Formula & Space group & System & Functional & Remark & Work function [eV] & measured \\
\hline
Nb2CSSe & - & neutral niobium-site vacancy (6-fold site) in a sheet, 35-atom simulation cell & MVS & doubtful & 5.60 & - \\
TaSi2C3 & I-4m2, tetragonal & (100)-oriented surface, film 9.5 angstroms in thickness & r²SCAN & - & 4.31 & - \\
SnAg8 & I4/mmm, tetragonal & (001)-oriented surface, film 8.1 angstroms in thickness & PBEsol & doubtful & 4.47 & - \\
Ta2WMo3N4 & P4mm & (110) surface, 8.5 Å film & HSE06 & - & 3.61 & - \\
La4CuZn & P4/mmm & (110) surface, 10.5 Å film & r²SCAN & - & 2.78 & - \\
rock-salt InSe & Fm-3m & (001) surface, 11.6 Å film & vdW-DF-cx & doubtful & 4.39 & InSe (R3m): work function 4.5 eV ((001) face, XPS secondary-electron cutoff) \\
MgLaPdSi2 & I-4m2 & (100) surface, 6.3 Å film & TASK & - & 3.59 & - \\
TaNbWMo & P4mm & (110) surface, 4.5 Å film & vdW-DF-C09 & - & 4.35 & - \\
Ir2Ta & Cmmm, orthorhombic & (010)-oriented surface, film 18.0 angstroms in thickness & PBEsol & - & 5.07 & - \\
TiPd4 & I4/m & (001) surface, 5.8 Å film & HSE06 & - & 4.30 & - \\
FeZr3 & Cmcm, orthorhombic & (100)-oriented surface, film 8.1 angstroms in thickness & r²SCAN & - & 3.25 & - \\
CuO2Br & R-3m, rhombohedral & (11-20)-oriented surface, film 7.9 angstroms in thickness & HISS & doubtful & 6.13 & - \\
NiPd5GeSi2 & Amm2, orthorhombic & (010)-oriented surface, film 22.5 angstroms in thickness & HSE06 & - & 4.61 & - \\
AlRh2Ta & - & (110) slab, ~10 Å thick, outermost Al replaced by In & N12 & - & 4.18 & - \\
Ni2Ir5Fe2 & - & (001) slab, slab thickness of about 11 Å, indexed in the ordered cell, Fe atoms nearest the surface replaced with Ru & vdW-DF-C09 & - & 5.16 & - \\
WCr & Pm-3m & (110) surface, 4.2 Å film & HSE06 & - & 4.80 & - \\